PrAlO3 in R-3c was studied in DFT-HSE06 (remark: 4f levels left out), where its theoretical minimum direct band gap equals 5.61 eV. Within MS2, PdGa in P213 is found to have a lattice parameter a of 4.881 Å. In the lab, it shows a = 4.89 Å (FeSi type). Within DFT-PBEsol, RbBa2P5O15 in Pc is found to have an enthalpy of formation of -2.54 eV/atom. Within r2SCAN+D3, 2H-SnS2 (remark: of the electrons alone, at long wavelengths) is found to have an index of refraction of 2.59 and a n_max − n_min of 0.459. Experimentally, SnS2 (P-3m1) has a refractive index of 2.16 (at 589 nm, least principal value) and a size of the birefringence of 0.69 (CdI2 type, single crystal, at 690 nm). the gadolinium silicide GdSi in Pnma was studied in r2SCAN+D3, where its spin magnetic moment μS on the gadolinium atom equals 7.20 μ_B. Within BLYP, LiOH in P4/nmm is found to have an enthalpy of formation of -1.64 eV/atom. Experiment gives it a formation enthalpy of -484.9 kJ/mol (tetragonal, 298 K). Cu6Sn5 in C2/c was studied in vdW-DF2, where its elastic stiffness coefficient c33 equals 72.9 GPa, its elastic stiffness coefficient c44 equals 12.7 GPa and its elastic stiffness coefficient c66 equals 20.1 GPa. ferroelectric LiNbO3 in R3c was studied in rev-vdW-DF2, where its elastic stiffness coefficient c33 equals 230 GPa, its elastic stiffness coefficient c44 equals 59.3 GPa and its elastic stiffness coefficient c66 equals 69.1 GPa. Measurements on LiNbO3 (R3c) find a C33 of 243 GPa (trigonal, single crystal, 298 K, adiabatic), a C44 of 60 GPa (single crystal, constant field) and a C66 of 75 GPa (single crystal). Li3NiCoMnO6 in C2 was studied in PBE+D3 (remark: without LO-TO splitting), where its maximum zone-center phonon frequency (no LO-TO splitting) equals 579 cm-1. hcp Zn in P63/mmc was studied in r2SCAN+D3, where its shear modulus (isotropic average) equals 49.4 GPa, its polycrystalline elastic modulus E equals 125 GPa, its isotropic transverse contraction ratio equals 0.268, its elastic stiffness coefficient c11 equals 213 GPa, its elastic stiffness coefficient c12 equals 53.3 GPa and its elastic stiffness coefficient c13 equals 73.4 GPa. Experiment gives it a shear modulus of 43 GPa (293 K), a Young's modulus of 105 GPa (298 K), a Poisson's ratio of 0.25 (polycrystal, 295 K), a C11 of 161 GPa (hexagonal, single crystal, 298 K, adiabatic), a C12 of 34.2 GPa (hcp) and a C13 of 50 GPa (hcp (Mg type), single crystal). Within r2SCANh, the strontium manganese arsenide SrMn2As2 in P-3m1 (remark: in its own antiferromagnetic order) is found to have a magnetization M of 0.00 Bohr magnetons per atom. Within optB88-vdW, Be4B in P4/nmm is found to have a shear modulus (isotropic average) of 149 GPa, a polycrystalline elastic modulus E of 329 GPa, an isotropic transverse contraction ratio of 0.105, an elastic stiffness coefficient c11 of 370 GPa, an elastic stiffness coefficient c12 of -11.9 GPa and an elastic stiffness coefficient c13 of 57.2 GPa. Experiment gives it a shear modulus of 135 GPa (ceramic, contains BeO and BeB2 impurities and some porosity) and a Poisson's ratio of 0.094 (ceramic, 1.5% voids).